Task: estimate the DFT (LDA) result for Zn4TeSeS2 (Cm) (1 + 1 superlattice).
Answer: volume 21 Å³ per atom

Task: estimate the r2SCAN+rVV10 result for a free-standing 2D crystal of BP.
Answer: lattice parameter along the a axis 3.199 angstrom, mean nearest-neighbour distance 1.847 angstrom and vertical distance between the top and bottom atoms 0.000 angstrom

Q: What does DFT-PBEsol give for FeW (Pm-3m, cubic) (periodic 1/1 multilayer)?
A: The electronic density of states near the Fermi level (within about 0.4 eV) is 0.969 states/eV per atom, the spin polarization near the Fermi level is 42.41 %, the largest local spin magnetic moment μ_spin is 1.695 μB, the unscreened plasma energy averaged over polarisation directions is 5.789 eV, the ⟨ρλ⟩ (orientational average) is 6.436 10⁻¹⁶ Ω m² and the Voigt–Reuss–Hill shear modulus is 62.42 GPa.

Task: estimate the HSE06@PBE result for a free-standing 2D crystal of ZrAsBr (bilayer, one layer rotated by 180°, As directly above As).
Answer: calculated band gap 1.5 eV

Q: What does PBE+D3(BJ) give for a free-standing 2D crystal of Tl2O (2L, parallel orientation, Tl eclipsing Tl)?
A: The IP is 4.5 eV.

Q: What does PET-OMat-S (machine-learned potential) give for 4H-ZnSe?
A: The volume is 24 Å³ per atom.
Measurements on ZnSe (F-43m) find a volume of 22.55 Å³/atom (diffraction).

Task: estimate the DFT (LDA) result for Sn2Ge2SSe2Te (Pm, monoclinic) (periodic 2/2 multilayer) (remark: doubtful: the gap is so narrow that the bands may be inverted).
Answer: hole effective mass m_h* harmonically averaged over directions 0.235 m₀

Task: estimate the rev-vdW-DF2 result for Hg2Zn2Se2TeS (P3m1, trigonal) (periodic 2/2 multilayer) (remark: doubtful: it includes the strain energy of another functional's geometry).
Answer: ΔH_f -0.4 eV/atom

Task: estimate the PET-OMat-S (machine-learned potential) result for MgVAsP (P-6m2, hexagonal) (periodic 2/2 multilayer).
Answer: volume 17 Å³ per atom

Q: What does RPBE give for NiFe2Co (P-6m2, hexagonal)?
A: The volume is 12 Å³ per atom.

Q: What does DFT-r2SCAN give for ZrWGe2Si2 (Amm2, orthorhombic)?
A: The electronic density of states near the Fermi level (within about 0.4 eV) is 0.326 states/eV per atom.

Task: estimate the DFT-r2SCAN result for a free-standing 2D crystal of Sb2Se2Te (2L, parallel, top-layer Se over bottom-layer Te) (remark: doubtful).
Answer: electron affinity (EA) 4.1 eV